Si, nanosheet, two layers, parallel, Si over a hollow / rev-vdW-DF2 / work function: 5.06 eV
trigonal ordered Al₀.₅Ga₀.₅As (P3m1), 2 + 2 superlattice / HSE06@PBE / theoretical band gap: 1.73 eV
tetragonal Sr₂Pd₄As₂SbP (P4mm), 1 + 1 superlattice / r²SCAN (remark: doubtful: it includes the strain energy of another functional's geometry) / energy of formation: -0.84 eV/atom
Ta3Ti (Cmmm) / GGA-PBE / density of states within about 0.4 eV of the Fermi level: 1.549 states/eV per atom
WTe₂, nanosheet, two layers, turned 180°, Te over a hollow / rev-vdW-DF2 / electron affinity: 3.86 eV
tetragonal ordered Mg₀.₅Cd₀.₅O (P-4m2) / WC / mean electron mass: 0.20 m_e
Bi2S3, sheet, two layers, parallel, S over Bi / PET-OMAD-S+D3(BJ) (machine-learned potential) / binding energy of the two layers: 0.510 J/m²
wurtzite InSb (P6₃mc) / GGA-PBEsol / mean distance to the nearest neighbour: 2.810 Å / lattice constant a: 4.581 Å / lattice constant c: 7.538 Å / mean distance from In to its 4 nearest neighbours: 2.812 Å; vs experiment: InSb (P63mc): a = 4.571, c = 7.522 Å (nanostructure, X-ray diffraction)